Computed values

SiO2 (Im-3m) by DFT (r2SCAN) → hole self-trapping energy 0.73 eV, depth of the self-trapped hole's level 2.03 eV
LiGaO<sub>2</sub> (lithium gallium oxide) (#62) by r²SCAN+rVV10 → density 4.36 g/cm³, energy above competing phases 58 meV/atom, cohesive energy 4.78 eV/atom [experiment: LiGaO2 (phase not stated): density 4187 kg/m³ (single crystal, orthorhombic 2mm)]
Ti<sub>4</sub>VO<sub>8</sub> (#1) by r²SCAN+U → shear modulus 75 GPa, Young's modulus 183 GPa
TiNbV<sub>2</sub>O<sub>9</sub>F (#85) by r²SCAN+U+rVV10 → shear modulus 51 GPa, Young's modulus 117 GPa
ZnIn<sub>6</sub>Al<sub>2</sub>GeN<sub>10</sub> (#1) by DFT (r2SCAN) → density 6.25 g/cm³, energy above competing phases 43 meV/atom, cohesive energy 4.15 eV/atom
Ba<sub>3</sub>Hf<sub>2</sub>O<sub>7</sub> (#139) by an estimate of Ce³⁺'s light (r²SCAN+U ΔSCF and a learned potential's force constants) → estimated Stokes shift of Ce³⁺ 0.33 eV, estimated width of each of Ce³⁺'s two emission bands at 300 K 233 meV
BaI<sub>2</sub> (barium iodide) (#225) by derived from HSE06, and from the study of self-trapping (r²SCAN, with the carrier's self-interaction removed), with any spin-orbit correction → calculated band gap, with any spin-orbit shift, less the depth of the self-trapped hole's level 2.55 eV
BaLa<sub>2</sub>Ir<sub>2</sub>H<sub>12</sub>Te (#12), (11-2) surface plane by DFT (r2SCAN) (remark: perhaps lowered by a distortion) → surface energy 0.51 J/m²